## rhombohedral KNbO3 (space group R3m), +1% biaxial strain in the (0001) plane
r2SCAN results
volume: 13.2 Å³ per atom
experiment: unstrained KNbO3 (P4mm): volume = 12.98 Å³/atom (diffraction)

## LuSb2O4Cl (space group #123)
PBEsol results
mean electron effective mass: 0.25 electron masses

## LaCoNiAs2 (space group #119), -1% [001] uniaxial strain
MACE-MPA-0 (machine-learned potential) results
volume: 17.2 Å³ per atom

## TaSnSSe3 (space group #156), +3% shear deformation between [11-20] and [1-100]
r2SCAN+D3(BJ)-ATM results
density of states within about 0.2 eV of the Fermi level: 0.364 states/eV per atom
energy relative to the unstrained cell: 3.283 meV/atom
shear stress: 1.473 GPa

## MoNi2Al (space group #123)
LDA results
volume: 11.8 Å³ per atom

## AgCuC2 (space group C2/m)
r2SCAN results
volume: 11.6 Å³ per atom

## ordered TaGe0.75Sn0.25 (space group #6)
PET-OMat-S (machine-learned potential) results
lowest optical phonon at the zone centre (negative if imaginary): -80.37 cm⁻¹

## InGaAl3P5 (space group Imm2)
r2SCAN results
formation energy: -0.62 eV per atom